Simulation summary

Within DFT-LDA, W2Mo2Ru3Pt (Cmm2) is found to have a density of states within about 0.2 eV of the Fermi level of 0.924 states/eV per atom.
tetragonal Mg2SiTe4 (I-42m, tetragonal) was studied in GGA-PBEsol, where its shear modulus (Hill average) equals 8.54 GPa, its Young's modulus (Hill average) equals 22.78 GPa, its elastic constant C11 equals 36.99 GPa, its elastic constant C12 equals 13.19 GPa, its elastic constant C13 equals 20.58 GPa and its elastic constant C33 equals 24.19 GPa.
Within GGA-PBEsol, trigonal BiInBa (P3m1, trigonal) (remark: doubtful) is found to have a static permittivity of 38.3.
Within DFT-LDA, tetragonal SnGeSeTe (P4mm, tetragonal) (remark: without LO-TO splitting) is found to have a top optical phonon of 170 cm⁻¹.
rhombohedral CsO3Cl (R3m, rhombohedral) was studied in HSE, where its density equals 3.480 g/cm³, its mean distance to the nearest neighbour equals 1.833 Å, its lattice constant a equals 6.447 Å, its lattice constant c equals 8.604 Å and its mean distance from the Cl site to its 3 nearest neighbours equals 1.474 Å. In the lab, it shows a density of 3.57 g/cm³ (hexagonal, 298 K) and a = 6.424, c = 8.254 Å (298 K, diffraction).
tetragonal InCuSr2O3S (P4/nmm, tetragonal) (biaxially strained by +1.6% in the (001) plane) was studied in SevenNet-0 (machine-learned potential), where its energy relative to the unstrained cell equals 3.806 meV/atom and its mean in-plane stress, positive in tension equals 2.248 GPa.
rhombohedral Cd3Mg2S3Se2 (R3m, rhombohedral) (biaxially strained by +3% in the (0001) plane) was studied in PET-MAD-S 1.6+D3(BJ) (machine-learned potential), where its energy relative to the unstrained cell equals 13.13 meV/atom and its mean in-plane stress, positive in tension equals 2.704 GPa.
Within GGA-PBEsol, orthorhombic Co5AlTa2 (C222, orthorhombic) (under uniaxial strain of +1.2% in the [100] direction) is found to have a lowest optical phonon at the zone centre (negative if imaginary) of 85.47 cm⁻¹.
monoclinic Zn2HgCdSe4 (Cm, monoclinic) (under uniaxial strain of +2% in the [100] direction) was studied in HSE (remark: without LO-TO splitting), where its top optical phonon equals 205 cm⁻¹.
3R-MoSSe (R3m, rhombohedral) (biaxially strained by -1.5% in the (0001) plane) was studied in r²SCAN+D3(BJ), where its lattice constant a equals 3.189 Å, its lattice constant c equals 19.08 Å, its density equals 6.138 g/cm³, its mean distance to the nearest neighbour equals 2.435 Å, its shortest distance from Se to its first shell of neighbours equals 2.512 Å and its longest distance from Se to its first shell of neighbours equals 2.512 Å.
Within BEEF-vdW, orthorhombic Bi2Se3 (Pnma, orthorhombic) is found to have a theoretical band gap of 1.04 eV. In the lab, Bi2Se3 (tetradymite, R-3m) shows a band gap of 0.27 eV (298 K).
rhombohedral Al3In2As2Sb3 (R3m, rhombohedral) (biaxially strained by -1.5% in the (0001) plane) was studied in HSE, where its strain normal to the (0001) plane equals 0.819 %.
cubic CuNi (Pm-3m, cubic) was studied in WC, where its net moment equals 0.08 μB per atom.
Within r²SCAN, Mg2Y2CuAu3 (I4mm) is found to have an energy of formation of -0.60 eV per atom.
Within DFT-LDA, tetragonal Al2InMn (I4/mmm, tetragonal) is found to have a density of states within about 0.2 eV of the Fermi level of 0.560 states/eV per atom, a mean Fermi velocity of 3.883 10⁵ m/s, a spin polarisation near the Fermi level of 22.60 % and a largest spin moment on one atom of 2.548 μB.
tetragonal Sn4HgSeTe4 (I4mm, tetragonal) was studied in PET-OMAD-S (machine-learned potential), where its lowest optical phonon at the zone centre (negative if imaginary) equals -44.49 cm⁻¹.